Calculated properties

| formula | symmetry | system | method | remark | result | experiment |
|---|---|---|---|---|---|---|
| pyrochlore lanthanum hafnium oxide | No. 227 | - | r2SCAN | - | calculated bandgap 4.76 eV | La2Hf2O7 (Fd-3m): band gap = 5.6 eV (film, photoconductivity) |
| Y2MgNi2 | No. 127 | (3 1 0) surface, no spin | r2SCAN | - | surface energy per unit area 1.24 J m⁻² | - |
| K2PtS2 | No. 71 | - | r2SCAN+rVV10 | - | average volume per atom 23.6 Å3/atom | volume = 23.82 Å³/atom (diffraction) |
| alpha-tungsten carbide | - | - | r2SCAN+rVV10 | - | average volume per atom 10.4 Å3/atom | volume = 10.32 Å³/atom (diffraction) |
| Rb3Hg2Cl7 | No. 139 | - | r2SCAN+rVV10 | - | magnetic moment per atom 0.00 μB per atom | - |
| CuScS2 | P3m1 | - | r2SCAN+rVV10 | - | average volume per atom 17.9 Å3/atom | volume = 18.40 Å³/atom (diffraction) |
| Al2SnSe4 | C2 | - | HSE06 | - | calculated direct band gap 1.99 eV | - |
| Ir2Si | Fm-3m | (111) surface | r2SCAN | - | surface energy per unit area 2.29 J m⁻² | - |
| ordered Ba0.5Ca0.5Se | No. 166 | - | the study of doping limits (r2SCAN+rVV10, against HSE06's band edges) | - | VBM-referenced Fermi energy at the hole-doping limit -0.57 eV; n-type Fermi-level pinning position below the conduction band edge -1.31 eV; larger of the n-type and p-type doping limits -0.57 eV | - |
| TaOBr2 | No. 12 | - | HSE06+D3 | - | formation energy per atom -1.67 eV atom⁻¹ | - |
| Ba2Th3Ge4 | No. 164 | (0001) surface | r2SCAN | - | surface energy per unit area 0.18 J m⁻² | - |
| Sr2Ta3N6 | No. 12 | (0 0 1) surface | PBE | - | surface energy per unit area 0.70 J m⁻² | - |
| KNa2VO4 | No. 121 | - | PBEsol | - | crystal density 2.78 g/cc | - |
| InHf2SbO8 | No. 12 | - | HSE06 | - | calculated bandgap 4.19 eV | - |
| GdThCN | No. 123 | - | r2SCAN | - | calculated bandgap 0.00 eV | - |
| RhPb | P6/mmm | - | PBE | - | formation energy per atom -0.07 eV atom⁻¹ | formation enthalpy = -33 kJ/mol (high-temperature direct synthesis calorimetry) |
| GdNiAl | No. 189 | - | r2SCAN | - | average volume per atom 18.3 Å3/atom | - |
| LiY2Rh3 | No. 166 | - | r2SCAN | - | average volume per atom 17.3 Å3/atom | - |
| YZr2W3Re3 | No. 164 | (0001) surface | r2SCAN | - | surface energy per unit area 2.34 J m⁻² | - |
| Rb3TlAs2 | Ibam | - | r2SCAN+rVV10 | - | calculated direct band gap 0.59 eV | - |
| Zr3Si5/Si (Sc first, Ga fraction 1/3 in plane 1, doping 3 × 10²⁰ cm⁻³) | - | - | Our DFT code (r2SCAN) | - | n-type Schottky barrier height 0.336 eV; depth of the electron chemical potential in the slab's own bands 0.00 eV; log₁₀ ρ_c (p-type) -8.65 Ω cm² | - |
| BaHo3Ir3 | No. 129 | - | r2SCAN | - | crystal density 11.97 g/cc; decomposition energy (negative if stable) 53 meV per atom; DOS at E_F 0.42 per eV per atom | - |
| Al–AlP–GaP(110) heterostructure with 3 atomic planes of AlP | - | - | Our DFT code (LDA) | - | n-type Schottky barrier height 1.97 eV; log10 of the midgap density of states 13.01 per eV and cm²; interfacial work of separation 2.12 J m⁻² | - |
| PbThTe3 | No. 62 | H at an interstitial site (H_i) | the study of a defect (r2SCAN+rVV10, against HSE06's band edges) | - | energy of formation of the defect with the Fermi energy at the gap centre, in the growth limit that favours it 0.72 eV | - |
| Be4P6N12Se | I-43m | - | r2SCAN | - | bulk modulus B_0 166 GPa | - |
| CdTe:Li (N_Li = 10^16.75 cm⁻³, T_growth = 1000 °C, anion share = 0.8) | - | - | VASP (PBEsol with hybrid band edges) | - | log₁₀ of the free-hole density n_h in cm⁻³ 17.44; acceptor transition level relative to the VBM 0.0498 eV; base-10 logarithm of the equilibrium solubility in cm⁻³ 21.42; dopant supersaturation -1.09 eV | - |
| Pd3Pt/Ir(111), 25 °C, 1 Pa | - | - | RPBE | - | energy of the most favorable exchange with the second layer 0.74 eV; E_a(O + H) 1.11 eV; OH + H activation energy (E_a) 0.64 eV | - |
| BaLaAl6 | No. 129 | - | r2SCAN | the magnetic order is undecided | magnetic moment per atom 0.00 μB per atom | - |
| osmium (0001) facet at a temperature of 400 °C, a pressure of 100 Pa and a strain of +2% | - | - | RPBE | counted from water less hydrogen | energy of adsorbed oxygen -0.20 eV | - |
| ThGa3N | No. 129 | - | r2SCAN | - | crystal density 7.61 g/cc; decomposition energy (negative if stable) 29 meV per atom; atomization energy per atom 4.58 eV atom⁻¹; DOS at E_F 0.37 per eV per atom | - |
| Y2HgS4 | Fd-3m | - | r2SCAN+rVV10 | - | magnetic moment per atom 0.00 μB per atom | - |
| BaTh2Si6 | No. 191 | (0001) surface | r2SCAN+rVV10 | - | work function 2.17 eV | - |